Simulation summary

RPBE gives the (10-10) WZ indium arsenide surface (15.1 Å film) an ionization energy of 4.82 eV. Experiment gives InAs (F-43m) an ionisation energy of 5.31 eV (photothreshold).

DFT-LDA gives a 2D form of rhombohedral SnBiSbTe4 in No. 160 (1 layer) an ionization energy of 5.25 eV.

rev-vdW-DF2 predicts that a 2D form of Janus PtSSe in No. 156 (2 layers) (remark: doubtful) has an ionization energy of 5.90 eV.

MS2 predicts that a 2D form of TiMoTe2Se2 has an ionization energy of 5.25 eV.

r2SCAN meta-GGA gives the (010) orthorhombic Ga3As2Sb surface in No. 44 (18.6 Å film) an ionization energy of 4.74 eV.

HSEsol gives a film, in (001) orientation, of silica (SiO2) (about 9 Å thick) an ionization energy of 9.42 eV.

GGA-PBE gives the (11-20) surface of GeS in R3m (7.5 Å film) an ionization energy of 5.09 eV. As measured, GeS (orthorhombic (GeS-type, Pnma)) has an ionisation energy of 5.7 eV (photoemission).

r2SCAN meta-GGA gives the (010) monoclinic Na2AgIn3S6 surface in No. 12 (11.3 Å film) an ionization energy of 5.52 eV.

LDA+SOC gives a 2D form of hexagonal ordered In0.5Ga0.5Se in No. 186 (4 layers) (remark: doubtful) an ionization energy of 5.81 eV.

PBE+D3(BJ)+SOC predicts that the (111) antifluorite lithium telluride surface in No. 225 (14.9 Å film) has an ionization energy of 4.14 eV.

r2SCAN meta-GGA gives the (001) cotunnite hafnia surface in No. 62 (13.0 Å film) an ionization energy of 8.05 eV.

HSE06@PBE predicts that a 2D form of ordered PbS0.25Se0.5Te0.25 (remark: doubtful) has an ionization energy of 4.76 eV.

GGA-PBEsol predicts that a film, in (010) orientation, of Hg2ZnTe3 (about 13 Å thick ({110} on the underlying cubic axes)) has an ionization energy of 4.83 eV.

HSE06@PBE gives the (010) orthorhombic SnGe2C3 surface in No. 44 (20.0 Å film, hydrogen-capped) an ionization energy of 4.73 eV.

r2SCAN+D3(BJ) predicts that the (110) chalcopyrite copper gallium diselenide surface (6.0 Å film) has an ionization energy of 5.53 eV.

rev-vdW-DF2 gives a 2D form of orthorhombic antimony triselenide (2 layers) an ionization energy of 5.22 eV. In experiments on Sb2Se3 (orthorhombic, Pbnm setting, Pnma), the ionisation energy is 5.13 eV ((100) face, XPS valence band edge and secondary electron cut-off).